{"compound": "KAgC2", "space_group": "P42/mmc, tetragonal", "method": "HSE06", "atomic volume [Å3/atom]": 26}
{"compound": "YScC", "space_group": "P2/m, monoclinic", "system": "[010] axis strained uniaxially by +2.4%", "method": "PBEsol", "atomic volume [Å3/atom]": 20}
{"compound": "CoNi", "space_group": "R-3m, rhombohedral", "method": "PBEsol", "atomic volume [Å3/atom]": 10}
{"compound": "cinnabar CdTe", "space_group": "P3121", "method": "Stillinger-Weber (force field)", "atomic volume [Å3/atom]": 32, "lab value": "CdTe (F-43m): volume 34.01 Å³/atom (diffraction)"}
{"compound": "CdGeAsSb", "space_group": "Cc", "system": "-1% biaxial strain in the (100) plane", "method": "PET-OMat-S (machine-learned potential)", "atomic volume [Å3/atom]": 29}
{"compound": "Ba2IrCu", "space_group": "Amm2, orthorhombic", "method": "r²SCAN", "atomic volume [Å3/atom]": 30}
{"compound": "Rb2CuAgZn2Se4", "space_group": "C2/m, monoclinic", "system": "[100] axis strained uniaxially by -2.4%", "method": "MACE-MPA-0+D3(BJ) (machine-learned potential)", "atomic volume [Å3/atom]": 26}
{"compound": "Cu2Pb3GeAs6", "space_group": "P1, triclinic", "method": "r²SCAN", "atomic volume [Å3/atom]": 26}
{"compound": "chalcopyrite MgSiN2", "system": "[110] axis strained uniaxially by +4.5%", "method": "PBEsol", "atomic volume [Å3/atom]": 11}
{"compound": "Al4SbAs3", "space_group": "P-43m, cubic", "method": "PET-OMat-S+D3(BJ) (machine-learned potential)", "atomic volume [Å3/atom]": 24}
{"compound": "LiAgS", "space_group": "Cmme, orthorhombic", "method": "PBEsol", "atomic volume [Å3/atom]": 18}
{"compound": "GeSc2S4", "space_group": "R3m", "method": "r2SCAN+rVV10", "atomic volume [Å3/atom]": 22}
{"compound": "K2CaZrS4", "space_group": "P2/m", "method": "PET-MAD-S 1.6 (machine-learned potential)", "atomic volume [Å3/atom]": 25}
{"compound": "TiWPtAl3", "space_group": "Amm2, orthorhombic", "method": "PBEsol", "atomic volume [Å3/atom]": 15}
{"compound": "LaTaO4", "space_group": "I41/amd, tetragonal", "method": "r²SCAN", "atomic volume [Å3/atom]": 17, "lab value": "LaTaO4 (Cmc21): volume 13.70 Å³/atom (diffraction)"}
{"compound": "Ag2HgGeS2Se2", "space_group": "Fmm2, orthorhombic", "method": "AM05", "atomic volume [Å3/atom]": 24}
{"compound": "Li2HgGeS2Te2", "space_group": "C2", "method": "PBEsol", "atomic volume [Å3/atom]": 25}
{"compound": "Ti3WAl2", "space_group": "P-3m1, trigonal", "method": "r2SCAN+SOC", "atomic volume [Å3/atom]": 16}
{"compound": "CsAg2Bi", "space_group": "Pmmn, orthorhombic", "method": "HSE06", "atomic volume [Å3/atom]": 35}
{"compound": "BaC2N2S2", "space_group": "C2/c, monoclinic", "method": "PET-OMAD-S (machine-learned potential)", "atomic volume [Å3/atom]": 21, "lab value": "volume 21.29 Å³/atom (diffraction)"}
{"compound": "BaZnO2", "space_group": "P3121, trigonal", "system": "[0001] axis strained uniaxially by -2.4%", "method": "r2SCAN+SOC", "atomic volume [Å3/atom]": 17, "lab value": "unstrained BaZnO2 (P3121): volume 16.84 Å³/atom (diffraction)"}
{"compound": "Y5SbBi4", "space_group": "Immm", "method": "MS-PBEl", "atomic volume [Å3/atom]": 31}
{"compound": "LiSrSb", "space_group": "P-6m2, hexagonal", "method": "PBEsol", "atomic volume [Å3/atom]": 28, "lab value": "LiSrSb (Pnma): volume 27.29 Å³/atom (diffraction)"}
{"compound": "Cd2HgZnSe4", "space_group": "Cm, monoclinic", "system": "(001) in-plane biaxial strain of -0.8%", "method": "PBEsol", "atomic volume [Å3/atom]": 27}
{"compound": "Ca2SrBr6", "space_group": "P-62m, hexagonal", "method": "vdW-DF2", "atomic volume [Å3/atom]": 31}
{"compound": "Co4PtNi", "space_group": "P6/mmm, hexagonal", "method": "r2SCAN+rVV10", "atomic volume [Å3/atom]": 12}
{"compound": "V5Pd", "space_group": "Cmmm, orthorhombic", "system": "[001] axis strained uniaxially by -0.75%", "method": "PBEsol", "atomic volume [Å3/atom]": 13}
{"compound": "Mg3Zn2O5", "space_group": "C2/m, monoclinic", "system": "(010) in-plane biaxial strain of -1.5%", "method": "r²SCAN", "atomic volume [Å3/atom]": 9}
{"compound": "WN2", "space_group": "P-6m2", "system": "+2.4% biaxial strain in the (10-10) plane", "method": "PBEsol", "atomic volume [Å3/atom]": 10, "lab value": "unstrained WN2 (R-3m): volume 13.18 Å³/atom (diffraction)"}
{"compound": "CsHI2", "space_group": "C2/c, monoclinic", "method": "rVV10", "atomic volume [Å3/atom]": 44}
{"compound": "PbGe3Si", "space_group": "Imm2", "system": "-1.5% uniaxial strain along [010]", "method": "r²SCAN", "atomic volume [Å3/atom]": 25}
{"compound": "SnWMoTe6", "space_group": "Cm, monoclinic", "method": "optB88-vdW", "atomic volume [Å3/atom]": 29}